Task: estimate the PET-OMat-S (machine-learned potential) result for a rocksalt YN(001) slab (9.7 Å film).
Answer: surface energy per unit area 1.01 J m⁻²

Task: estimate the SCAN result for an orthorhombic CsSi(001) slab (space group No. 63) (7.8 Å film).
Answer: calculated direct gap Eg,dir 0.415 eV

Task: estimate the r2SCAN+D3(BJ)-ATM result for Ag substituting for Zn (site 3 of 3) in MgZn2O3 (space group Pmm2) (6.25% Ag).
Answer: cell spin magnetic moment 1 Bohr magnetons and maximum local spin moment 0.280 Bohr magnetons

Task: estimate the r²SCAN result for AuTl2 (space group I4/mcm).
Answer: mean density of states in a window of roughly ±0.2 eV centred on EF 0.371 states/eV per atom

Task: estimate the rev-vdW-DF2 result for a sheet of alpha-MoO3 (space group Pnma) (2 layers).
Answer: electron affinity 6.99 eV
As measured, MoO3 (Pnma) has an electron affinity of 6.4 eV.

Q: What does GGA-PBEsol give for the (010) surface of orthorhombic MgGeN2 (space group Pna21) (13.2 Å film)?
A: The electron affinity is 3.31 eV.

Task: estimate the GGA-PBEsol result for trigonal Zn6SSe5 (space group No. 156).
Answer: a-axis lattice constant 3.945 Å and cell parameter along the c axis 19.44 Å

Q: What does HSE give for a zincblende AlN(110) slab (7.8 Å film)?
A: The calculated direct gap Eg,dir is 3.894 eV.
In the lab, AlN (F-43m) shows a smallest direct gap of 5.93 eV (film, spectroscopic ellipsometry).

Q: What does GGA-PBE give for rhombohedral VGe2Sb (space group No. 160) (remark: doubtful: it includes the strain energy of another functional's geometry)?
A: The E_f is 0.22 eV atom⁻¹.

Q: What does PET-OMAD-S+D3(BJ) (machine-learned potential) give for rhombohedral ordered In0.5Ga0.5S (space group No. 160)?
A: The average volume per atom is 22.2 Å3/atom.

Q: What does DFT-LDA give for Rh6B2Sn5 (space group P-62m)?
A: The mean density of states in a window of roughly ±0.4 eV centred on EF is 0.312 states/eV per atom.

Task: estimate the MACE-MPA-0 (machine-learned potential) result for monoclinic Li5PCl2 (space group No. 10).
Answer: bulk modulus B0 27 GPa